{"formula": "PdPt3GeSi", "sg": "Pmma, #51", "xc": "MACE-MPA-0 (machine-learned potential)", "isotropic shear modulus μ (Hill approximation) [GPa]": 19.54, "E_VRH [GPa]": 56.59, "VRH Poisson's ratio": 0.448, "aggregate compressional wave velocity VP [km/s]": 3.803, "polycrystalline shear wave velocity [km/s]": 1.166, "θD from the mean sound velocity [K]": 159.4}
{"formula": "GeHf5N8", "sg": "Pm, #6", "xc": "SevenNet-0 (machine-learned potential)", "isotropic shear modulus μ (Hill approximation) [GPa]": 43.06, "E_VRH [GPa]": 115.4, "VRH Poisson's ratio": 0.340, "aggregate compressional wave velocity VP [km/s]": 4.614, "polycrystalline shear wave velocity [km/s]": 2.272, "θD from the mean sound velocity [K]": 305.8}
{"formula": "IrCo3Si4", "sg": "R3, #146", "xc": "PET-OMat-S (machine-learned potential)", "isotropic shear modulus μ (Hill approximation) [GPa]": 96.27, "E_VRH [GPa]": 252.1, "single-crystal elastic constant C11 [GPa]": 342.9, "single-crystal elastic constant C12 [GPa]": 156.4, "single-crystal elastic constant C13 [GPa]": 147.6, "single-crystal elastic constant C33 [GPa]": 396.3}
{"formula": "TaNb2Mo3Co7", "sg": "R3m, #160", "xc": "SevenNet-l3i5 (machine-learned potential)", "isotropic shear modulus μ (Hill approximation) [GPa]": 73.91, "E_VRH [GPa]": 200.9, "single-crystal elastic constant C11 [GPa]": 341.4, "single-crystal elastic constant C12 [GPa]": 179.6, "single-crystal elastic constant C13 [GPa]": 178.5, "single-crystal elastic constant C33 [GPa]": 384.8}
{"formula": "PdP2", "sg": "C2/c, #15", "xc": "DFT-PBEsol", "isotropic shear modulus μ (Hill approximation) [GPa]": 62.28, "E_VRH [GPa]": 160.1, "VRH Poisson's ratio": 0.285, "aggregate compressional wave velocity VP [km/s]": 6.040, "polycrystalline shear wave velocity [km/s]": 3.312}
{"formula": "CoNiAl2", "sg": "R3m, #160", "xc": "EAM (force field)", "remark": "doubtful: it relaxed to a cell whose proportions differ from the given one's by over 8%", "isotropic shear modulus μ (Hill approximation) [GPa]": 36.83, "E_VRH [GPa]": 95.40, "single-crystal elastic constant C11 [GPa]": 126.2, "single-crystal elastic constant C12 [GPa]": 50.90, "single-crystal elastic constant C13 [GPa]": 48.01, "single-crystal elastic constant C33 [GPa]": 154.4}
{"formula": "Ru3RhCo2Al6", "sg": "Cmmm, #65", "xc": "PET-OMat-S (machine-learned potential)", "isotropic shear modulus μ (Hill approximation) [GPa]": 111.6, "E_VRH [GPa]": 279.6, "VRH Poisson's ratio": 0.253, "aggregate compressional wave velocity VP [km/s]": 6.781, "polycrystalline shear wave velocity [km/s]": 3.902, "θD from the mean sound velocity [K]": 549.4}
{"formula": "TiRu2IrO8", "sg": "Cmm2, #35", "xc": "PET-OMat-S (machine-learned potential)", "isotropic shear modulus μ (Hill approximation) [GPa]": 98.41, "E_VRH [GPa]": 259.6}
{"formula": "RuP2", "sg": "Pnnm", "case": "on the lattice of FeP2", "xc": "DFT-PBEsol", "isotropic shear modulus μ (Hill approximation) [GPa]": 180.3, "E_VRH [GPa]": 468.6, "VRH Poisson's ratio": 0.299, "aggregate compressional wave velocity VP [km/s]": 9.258, "polycrystalline shear wave velocity [km/s]": 4.955, "θD from the mean sound velocity [K]": 714.1}
{"formula": "ScN", "sg": "P6_3mc, #186", "case": "on the lattice of InN", "xc": "DFT (LDA)", "isotropic shear modulus μ (Hill approximation) [GPa]": 53.43, "E_VRH [GPa]": 137.5, "single-crystal elastic constant C11 [GPa]": 192.9, "single-crystal elastic constant C12 [GPa]": 84.38, "single-crystal elastic constant C13 [GPa]": 73.73}
{"formula": "HfWV2S8", "sg": "P2/m", "xc": "MACE-MPA-0 (machine-learned potential)", "isotropic shear modulus μ (Hill approximation) [GPa]": 48.40, "E_VRH [GPa]": 114.8, "VRH Poisson's ratio": 0.186, "aggregate compressional wave velocity VP [km/s]": 4.762, "polycrystalline shear wave velocity [km/s]": 2.959, "θD from the mean sound velocity [K]": 370.2}
{"formula": "KFeHf2O6", "sg": "Pmmm, #47", "xc": "PET-OMat-S (machine-learned potential)", "isotropic shear modulus μ (Hill approximation) [GPa]": 55.66, "E_VRH [GPa]": 147.7, "VRH Poisson's ratio": 0.326, "aggregate compressional wave velocity VP [km/s]": 5.870, "polycrystalline shear wave velocity [km/s]": 2.981, "θD from the mean sound velocity [K]": 407.7}
{"formula": "MgNiO2", "sg": "C2/m, #12", "xc": "rigid-ion Morse (force field)", "isotropic shear modulus μ (Hill approximation) [GPa]": 108.0, "E_VRH [GPa]": 270.0}
{"formula": "cubic BaTiO3", "sg": "Pm-3m", "xc": "DFT (LDA)", "isotropic shear modulus μ (Hill approximation) [GPa]": 124.6, "E_VRH [GPa]": 308.0, "single-crystal elastic constant C11 [GPa]": 348.6, "single-crystal elastic constant C12 [GPa]": 117.7, "single-crystal elastic constant C44 [GPa]": 131.0, "experiment": "Young's modulus = 120 GPa (cubic, ceramic, above Tc), C11 = 214 GPa (cubic), C12 = 140 GPa (cubic), C44 = 119 GPa (cubic); BaTiO3 (P4mm): shear modulus = 37 GPa (298 K)"}
{"formula": "Ti3Ir3GeSi2", "sg": "P-6, #174", "xc": "SevenNet-0 (machine-learned potential)", "isotropic shear modulus μ (Hill approximation) [GPa]": 41.06, "E_VRH [GPa]": 115.2, "single-crystal elastic constant C11 [GPa]": 271.4, "single-crystal elastic constant C12 [GPa]": 174.4, "single-crystal elastic constant C13 [GPa]": 170.0, "single-crystal elastic constant C33 [GPa]": 227.3}
{"formula": "Ca2In2O5", "sg": "I4/mmm", "xc": "SevenNet-l3i5 (machine-learned potential)", "isotropic shear modulus μ (Hill approximation) [GPa]": 37.20, "E_VRH [GPa]": 96.44, "E − E(Ima2) [meV per atom]": 436.5, "VRH Poisson's ratio": 0.296}
{"formula": "CaPdCoAs2", "sg": "I-4m2, #119", "xc": "MACE-MPA-0 (machine-learned potential)", "isotropic shear modulus μ (Hill approximation) [GPa]": 23.15, "E_VRH [GPa]": 62.77, "highest Γ-point phonon frequency of the simulation cell [cm^-1]": 201.5}
{"formula": "FeCr2CSn", "sg": "P4/mmm, #123", "xc": "MACE-MPA-0 (machine-learned potential)", "isotropic shear modulus μ (Hill approximation) [GPa]": 83.81, "E_VRH [GPa]": 209.7, "single-crystal elastic constant C11 [GPa]": 265.7, "single-crystal elastic constant C12 [GPa]": 32.02, "single-crystal elastic constant C13 [GPa]": 91.33, "single-crystal elastic constant C33 [GPa]": 329.7}
{"formula": "Be2RuPt", "sg": "P4/mmm, #123", "xc": "PET-OMAD-S (machine-learned potential)", "isotropic shear modulus μ (Hill approximation) [GPa]": 98.34, "E_VRH [GPa]": 256.2, "single-crystal elastic constant C11 [GPa]": 339.2, "single-crystal elastic constant C12 [GPa]": 168.1, "single-crystal elastic constant C13 [GPa]": 143.6, "single-crystal elastic constant C33 [GPa]": 356.8}
{"formula": "SrMn2O4", "sg": "C2/c, #15", "xc": "MACE-MPA-0 (machine-learned potential)", "isotropic shear modulus μ (Hill approximation) [GPa]": 35.93, "E_VRH [GPa]": 94.35, "VRH Poisson's ratio": 0.313, "aggregate compressional wave velocity VP [km/s]": 5.339, "polycrystalline shear wave velocity [km/s]": 2.786, "θD from the mean sound velocity [K]": 390.7}
{"formula": "Ruddlesden-Popper Ba2ZrO4", "sg": "I4/mmm", "xc": "PET-MAD-S 1.6 (machine-learned potential)", "isotropic shear modulus μ (Hill approximation) [GPa]": 62.09, "E_VRH [GPa]": 157.0, "single-crystal elastic constant C11 [GPa]": 222.5, "single-crystal elastic constant C12 [GPa]": 50.74, "single-crystal elastic constant C13 [GPa]": 63.88, "single-crystal elastic constant C33 [GPa]": 197.2}
{"formula": "Ga3Al2NAs4", "sg": "R3m, #160", "xc": "MACE-MPA-0 (machine-learned potential)", "isotropic shear modulus μ (Hill approximation) [GPa]": 21.52, "E_VRH [GPa]": 58.76, "single-crystal elastic constant C11 [GPa]": 95.40, "single-crystal elastic constant C12 [GPa]": 70.02, "single-crystal elastic constant C13 [GPa]": 45.05, "single-crystal elastic constant C33 [GPa]": 144.7}
{"formula": "Na2TaOsO6", "sg": "R-3, #148", "xc": "CHGNet 0.3.0 (machine-learned potential)", "isotropic shear modulus μ (Hill approximation) [GPa]": 50.90, "E_VRH [GPa]": 133.2, "single-crystal elastic constant C11 [GPa]": 196.6, "single-crystal elastic constant C12 [GPa]": 72.82, "single-crystal elastic constant C13 [GPa]": 83.17, "single-crystal elastic constant C33 [GPa]": 173.5}
{"formula": "Cd4S3Se", "sg": "P3m1", "xc": "Stillinger-Weber (force field)", "isotropic shear modulus μ (Hill approximation) [GPa]": 38.66, "E_VRH [GPa]": 95.23, "single-crystal elastic constant C11 [GPa]": 112.7, "single-crystal elastic constant C12 [GPa]": 34.46, "single-crystal elastic constant C13 [GPa]": 30.11, "single-crystal elastic constant C33 [GPa]": 117.2}
{"formula": "t-Te", "xc": "DFT (LDA)", "isotropic shear modulus μ (Hill approximation) [GPa]": 25.09, "E_VRH [GPa]": 62.23, "single-crystal elastic constant C11 [GPa]": 59.63, "single-crystal elastic constant C12 [GPa]": 15.14, "single-crystal elastic constant C13 [GPa]": 35.77, "single-crystal elastic constant C33 [GPa]": 89.31, "experiment": "shear modulus = 16.7 GPa (polycrystal, 298 K), Young's modulus = 39 GPa, C11 = 32.7 GPa (single crystal, 295 K, sound velocity), C12 = 8.45 GPa (single crystal), C13 = 25 GPa (single crystal, 295 K, sound velocity), C33 = 70.8 GPa (single crystal)"}
{"formula": "CaZnCl4", "sg": "P2/m", "xc": "SevenNet-0+D3(BJ) (machine-learned potential)", "isotropic shear modulus μ (Hill approximation) [GPa]": 10.30, "E_VRH [GPa]": 26.48, "VRH Poisson's ratio": 0.285}
{"formula": "ThFe4Al8", "sg": "I4/mmm, #139", "xc": "PET-OMat-S (machine-learned potential)", "isotropic shear modulus μ (Hill approximation) [GPa]": 82.33, "E_VRH [GPa]": 201.2, "single-crystal elastic constant C11 [GPa]": 269.8, "single-crystal elastic constant C12 [GPa]": 55.23, "single-crystal elastic constant C13 [GPa]": 41.65, "single-crystal elastic constant C33 [GPa]": 268.0}
{"formula": "fluorite-type SrCl2", "xc": "DFT (r2SCAN)", "isotropic shear modulus μ (Hill approximation) [GPa]": 15.17, "E_VRH [GPa]": 40.19, "single-crystal elastic constant C11 [GPa]": 74.34, "single-crystal elastic constant C12 [GPa]": 20.10, "single-crystal elastic constant C44 [GPa]": 10.07, "experiment": "shear modulus = 14.69 GPa (fluorite, 300 K, Hill average from single-crystal constants, resonance), C11 = 70.2 GPa, C12 = 16.4 GPa, C44 = 9.72 GPa (195 K, ultrasonic pulse echo)"}
{"formula": "CoPtFe", "sg": "I4mm, #107", "xc": "PET-OMat-S (machine-learned potential)", "isotropic shear modulus μ (Hill approximation) [GPa]": 39.69, "E_VRH [GPa]": 111.0, "single-crystal elastic constant C11 [GPa]": 266.7, "single-crystal elastic constant C12 [GPa]": 94.47, "single-crystal elastic constant C13 [GPa]": 185.0, "single-crystal elastic constant C33 [GPa]": 202.4}
{"formula": "Li2SnTeO6", "sg": "R3, #146", "xc": "DFT-PBE", "isotropic shear modulus μ (Hill approximation) [GPa]": 87.02, "E_VRH [GPa]": 211.9, "single-crystal elastic constant C11 [GPa]": 227.9, "single-crystal elastic constant C12 [GPa]": 53.74, "single-crystal elastic constant C13 [GPa]": 81.04}
{"formula": "willemite-II Si3N4", "xc": "non-SCC DFTB (tight binding)", "isotropic shear modulus μ (Hill approximation) [GPa]": 148.1, "E_VRH [GPa]": 389.0, "E − E(P63/m) [meV per atom]": 18.68, "experiment": "Si3N4 (phase not stated): shear modulus = 120 GPa (ceramic, hot-pressed, porosity below 0.1%), Young's modulus = 310 GPa (bulk ball)"}
{"formula": "ScGaAlN3", "sg": "Imm2, #44", "xc": "MACE-MPA-0 (machine-learned potential)", "isotropic shear modulus μ (Hill approximation) [GPa]": 106.7, "E_VRH [GPa]": 274.4}